We ran RPBE on Hf1 Zn3 [No. 139] (constrained to the HfAl3 lattice) and found that its density of states within about 0.2 eV of the Fermi energy is 0.922 states/eV per atom and its mean carrier speed at the Fermi energy is 4.305 10⁵ m/s.

When Au1 Hf2 [No. 139] (biaxially strained by +0.8% in the (001) plane) is calculated with DFT (PBEsol), the density of states within about 0.2 eV of the Fermi energy is 0.372 states/eV per atom, the mean carrier speed at the Fermi energy is 4.718 10⁵ m/s, the direction-averaged Drude plasma frequency is 3.669 eV, the basal-plane Drude plasma energy ħω_p is 3.793 eV, the ħω_p,c is 3.407 eV and the ρ0λ averaged over transport directions is 19.88 10⁻¹⁶ Ω m².

When Ag1 Cu1 Ru1 Ti1 [No. 99] is calculated with DFT (PBE), the density of states within about 0.2 eV of the Fermi energy is 0.322 states/eV per atom and the mean carrier speed at the Fermi energy is 3.872 10⁵ m/s.

We ran PBE+SOC on hcp Ru [P63/mmc] and found that its density of states within about 0.2 eV of the Fermi energy is 0.784 states/eV per atom and its mean carrier speed at the Fermi energy is 7.010 10⁵ m/s.

We ran rVV10 on cubic Laves phase SrIr2 (+3% biaxial strain in (001), no Poisson relaxation) and found that its density of states within about 0.2 eV of the Fermi energy is 1.090 states/eV per atom.

When L12 HfAl3 is calculated with DFT-LDA (remark: doubtful), the density of states within about 0.2 eV of the Fermi energy is 0.447 states/eV per atom and the mean carrier speed at the Fermi energy is 7.706 10⁵ m/s.

We ran DFT (PBEsol) on rock-salt HfC and found that its density of states within about 0.2 eV of the Fermi energy is 0.144 states/eV per atom, its GH is 194.9 GPa, its VRH-averaged elastic modulus E is 466.1 GPa, its elastic tensor component C11 is 556.3 GPa, its elastic tensor component C12 is 105.0 GPa and its elastic tensor component C44 is 176.7 GPa. When it is measured, the shear modulus is 179 GPa (rock salt), the Young's modulus is 461 GPa (B1 NaCl, 298 K), the C11 is 500 GPa (B1 NaCl, 298 K), the C12 is 114 GPa (B1 NaCl, 298 K) and the C44 is 180 GPa.

When fcc Ag (biaxially strained by -0.75% in the (001) plane) is calculated with DFT-LDA, the density of states within about 0.2 eV of the Fermi energy is 0.250 states/eV per atom, the mean carrier speed at the Fermi energy is 14.76 10⁵ m/s, the direction-averaged Drude plasma frequency is 9.460 eV, the basal-plane Drude plasma energy ħω_p is 9.452 eV, the ħω_p,c is 9.477 eV and the ρ0λ averaged over transport directions is 8.216 10⁻¹⁶ Ω m². In the lab, unstrained Ag (Fm-3m) shows a plasma energy of 9 eV (approximate, Drude plasma energy), a plasma energy of 9.2 eV (Drude fit with constant interband permittivity) and a plasma energy of 9.12 eV (Drude model).

When Ge1 Pd1 Si1 [No. 129] is calculated with optB88-vdW, the density of states within about 0.2 eV of the Fermi energy is 0.464 states/eV per atom.

When hcp Sc [P63/mmc] is calculated with r2SCAN meta-GGA, the density of states within about 0.2 eV of the Fermi energy is 1.934 states/eV per atom and the mean carrier speed at the Fermi energy is 2.358 10⁵ m/s.

We ran r2SCAN meta-GGA on AlB2-type MgB2 [P6/mmm] (at 10 GPa) and found that its density of states within about 0.2 eV of the Fermi energy is 0.211 states/eV per atom, its mean carrier speed at the Fermi energy is 8.887 10⁵ m/s, its direction-averaged Drude plasma frequency is 7.329 eV, its basal-plane Drude plasma energy ħω_p is 7.447 eV, its ħω_p,c is 7.087 eV and its ρ0λ averaged over transport directions is 8.871 10⁻¹⁶ Ω m². In the lab, MgB2 (P6/mmm) shows a plasma energy of 6.3 eV (roughly, along c, from the spectral weight below 1.7 eV, at room temperature, by ellipsometry and reflectivity, on a single crystal). In the lab, MgB2 (P6/mmm) at ambient pressure shows a plasma energy of 6.3 eV (in the basal plane, 295 K, ellipsometry and reflectivity).

When C15 LaAl2 is calculated with r2SCAN meta-GGA, the density of states within about 0.2 eV of the Fermi energy is 0.582 states/eV per atom, the direction-averaged Drude plasma frequency is 3.787 eV and the ρ0λ averaged over transport directions is 16.45 10⁻¹⁶ Ω m².

We ran PW91 on rock-salt ScN [No. 225] and found that its density of states within about 0.2 eV of the Fermi energy is 0.021 states/eV per atom.

When Ga2 Li1 Pd1 [No. 225] is calculated with DFT-LDA, the density of states within about 0.2 eV of the Fermi energy is 0.223 states/eV per atom, the mean carrier speed at the Fermi energy is 10.80 10⁵ m/s, the GH is 31.86 GPa, the VRH-averaged elastic modulus E is 86.74 GPa, the elastic tensor component C11 is 114.2 GPa and the elastic tensor component C12 is 99.12 GPa.

When Ca1 Ni2 Si2 [No. 139] is calculated with PW91, the density of states within about 0.2 eV of the Fermi energy is 0.575 states/eV per atom.

We ran DFT (PBEsol) on NiAs-type NiTe [No. 194] (remark: doubtful) and found that its density of states within about 0.2 eV of the Fermi energy is 0.587 states/eV per atom, its mean carrier speed at the Fermi energy is 4.934 10⁵ m/s, its direction-averaged Drude plasma frequency is 6.014 eV and its ħω_p,c is 6.734 eV.

When Hf1 N3 Nb2 [No. 139] is calculated with DFT-LDA (remark: doubtful), the density of states within about 0.2 eV of the Fermi energy is 0.392 states/eV per atom.

When B2 NiAl is calculated with SCAN, the density of states within about 0.2 eV of the Fermi energy is 0.398 states/eV per atom and the mean carrier speed at the Fermi energy is 7.253 10⁵ m/s.

We ran DFT (PBE) on Rh1 Ru3 [No. 187] and found that its density of states within about 0.2 eV of the Fermi energy is 0.844 states/eV per atom and its mean carrier speed at the Fermi energy is 5.407 10⁵ m/s.

When rock-salt ScAs (external pressure of 10 GPa) is calculated with DFT (PBEsol), the density of states within about 0.2 eV of the Fermi energy is 0.137 states/eV per atom, the GH is 68.61 GPa, the VRH-averaged elastic modulus E is 175.2 GPa, the elastic tensor component C11 is 309.9 GPa, the elastic tensor component C12 is 41.29 GPa and the elastic tensor component C44 is 42.21 GPa.

We ran r2SCAN meta-GGA on VZrC2 [R-3m] and found that its density of states within about 0.2 eV of the Fermi energy is 0.434 states/eV per atom, its mean carrier speed at the Fermi energy is 4.157 10⁵ m/s, its direction-averaged Drude plasma frequency is 4.569 eV, its basal-plane Drude plasma energy ħω_p is 4.268 eV, its ħω_p,c is 5.118 eV and its ρ0λ averaged over transport directions is 11.24 10⁻¹⁶ Ω m².

We ran r2SCAN meta-GGA on TaRu3 [Pm-3m] and found that its density of states within about 0.2 eV of the Fermi energy is 1.073 states/eV per atom and its mean carrier speed at the Fermi energy is 4.924 10⁵ m/s.

When Mo1 P1 [No. 187] (biaxially strained by +3% in the (10-10) plane) is calculated with r2SCAN meta-GGA, the density of states within about 0.2 eV of the Fermi energy is 0.383 states/eV per atom, the mean carrier speed at the Fermi energy is 6.223 10⁵ m/s, the direction-averaged Drude plasma frequency is 5.340 eV, the ρ0λ averaged over transport directions is 11.76 10⁻¹⁶ Ω m², the total energy per atom referenced to zero strain is 36.87 meV/atom and the mean in-plane normal stress in the tension-positive convention is 13.15 GPa.

When B2 YMg [Pm-3m] is calculated with TPSS, the density of states within about 0.2 eV of the Fermi energy is 1.274 states/eV per atom and the mean carrier speed at the Fermi energy is 3.036 10⁵ m/s.

We ran DFT (PBEsol) on Cu1 Ru1 Ti2 [No. 123] and found that its density of states within about 0.2 eV of the Fermi energy is 0.957 states/eV per atom, its mean carrier speed at the Fermi energy is 2.673 10⁵ m/s, its GH is 67.77 GPa, its VRH-averaged elastic modulus E is 180.8 GPa, its elastic tensor component C11 is 284.9 GPa and its elastic tensor component C12 is 146.4 GPa.

We ran r2SCAN meta-GGA on Ag1 Cu1 Ir1 Ru1 [No. 99] and found that its density of states within about 0.2 eV of the Fermi energy is 0.580 states/eV per atom, its GH is 98.18 GPa, its VRH-averaged elastic modulus E is 253.1 GPa, its elastic tensor component C11 is 390.4 GPa, its elastic tensor component C12 is 103.3 GPa and its elastic tensor component C13 is 151.2 GPa.

We ran MS2 on B2 TaMo and found that its density of states within about 0.2 eV of the Fermi energy is 0.587 states/eV per atom.

We ran DFT (PBE) on L12 Ni3Ge (external pressure of 4 GPa) (remark: doubtful) and found that its density of states within about 0.2 eV of the Fermi energy is 0.468 states/eV per atom.

When HgGaO2 [P63/mmc] is calculated with r2SCAN meta-GGA, the density of states within about 0.2 eV of the Fermi energy is 0.411 states/eV per atom.

We ran r2SCAN meta-GGA on BaPbO3 [R3m] and found that its density of states within about 0.2 eV of the Fermi energy is 0.086 states/eV per atom.

We ran r2SCAN+D3(BJ) on InGaAsSb [P4mm] and found that its density of states within about 0.2 eV of the Fermi energy is 0.336 states/eV per atom and its mean carrier speed at the Fermi energy is 8.556 10⁵ m/s.

We ran r2SCAN meta-GGA on B2 RuAl (-0.8% uniaxial strain parallel to [110]) and found that its density of states within about 0.2 eV of the Fermi energy is 0.743 states/eV per atom, its mean carrier speed at the Fermi energy is 5.879 10⁵ m/s, its direction-averaged Drude plasma frequency is 8.069 eV, its ρ0λ averaged over transport directions is 5.528 10⁻¹⁶ Ω m², its total energy per atom referenced to zero strain is 0.849 meV/atom and its longitudinal stress in uniaxial tension (+) or compression (−) is -2.574 GPa.